Simulation summary

| Formula | Symmetry | Case | measured | Method | Computed band gap [eV] |
|---|---|---|---|---|---|
| Hg5S3Se2 | R3m | +2% biaxial strain in the (0001) plane, other dimensions held | - | PW91 | 0.00 |
| Ga2AlP3 | I-4m2 | - | - | HSE06@PBE | 2.26 |
| demicheleite-(Cl) (BiSCl) | Pnma | biaxially strained by -1% in the (001) plane | unstrained BiSCl (Pnma): band gap 1.89 eV (experimental value quoted from Springer Materials) | PBE0@PBE | 3.21 |
| Bi4Ti3O12 | C2/m | pressure: 8 GPa | Bi4Ti3O12 (phase not stated) at ambient pressure: band gap 2.9 eV | DFT (PBE) | 1.98 |